Simulation summary

With DFT-r2SCAN, we obtain for Tl<sub>2</sub>Ba<sub>2</sub>CaCu<sub>2</sub>O<sub>8</sub> (I4/mmm, tetragonal) a ΔE<sub>f</sub> of -1.71 eV atom⁻¹.
With DFT-r2SCAN, we obtain for C15 GdFe2 (Fd-3m) a ΔE<sub>f</sub> of 0.00 eV atom⁻¹. Experimentally, it has a formation enthalpy of -34.79 kJ/mol (298 K, solution calorimetry in molten Al).
With PET-OMAD, Reuss's bound at 300 K, on a structure that the potential relaxed and DFT didn't, we obtain for Ta (Im-3m, cubic) a K<sub>0</sub> of 174 GPa. Measurements on it find a bulk modulus of 190 GPa (298 K).
With r2SCAN-L, we obtain for fluorite-type CoSi<sub>2</sub> (Fm-3m, cubic) a unit-cell edge length a of 5.334 angstrom. In experiments on CoSi2 (Fm-3m), a = 5.376 Å (fluorite type).
With DFT-r2SCAN, we obtain for NaBO<sub>2</sub> (R-3c, rhombohedral) a unit-cell edge length a of 11.882 angstrom and a unit-cell parameter c of 6.364 angstrom. When NaBO2 (R-3c) is measured, a = 11.925, c = 6.439 Å (X-ray diffraction).
Calculations on K<sub>4</sub>Nb<sub>6</sub>O<sub>17</sub> (Pna2<sub>1</sub>, orthorhombic) with revPBE+D3 (remark: without LO-TO splitting) yield a highest phonon wavenumber at q = 0 (without LO–TO splitting) of 901 cm^-1.
With DFT-HSE06, we obtain for calcite-type GaBO3 (R-3c) a volume per atom of 8.6 Å³/atom. In the lab, GaBO3 (R-3c) shows a volume of 8.53 Å³/atom (100 K, diffraction).
Calculations on Rb<sub>2</sub>CuCl<sub>4</sub> (Cmce, orthorhombic) with HSE06+D3 yield a theoretical band gap E<sub>g</sub> of 2.54 eV.
With BLYP, we obtain for IrGe (Pnma, orthorhombic) a ΔE<sub>f</sub> of -0.24 eV atom⁻¹. When it is measured, the formation enthalpy is -66.21 kJ/mol, or -0.3431 eV/atom (direct synthesis calorimetry).
With LAK, we obtain for EuCdGeS<sub>4</sub> (Ama2, orthorhombic) a site-resolved spin magnetic moment of Eu of 6.88 Bohr magnetons.
Calculations on Y2C electride (R-3m) with revTPSS yield a theoretical band gap E<sub>g</sub> of 0.00 eV. In the lab, it shows a band gap of 0 eV (metallic, no gap).
Calculations on CsTmCdTe<sub>3</sub> (Cmcm, orthorhombic) with r2SCAN0 yield a ΔE<sub>f</sub> of -1.40 eV atom⁻¹.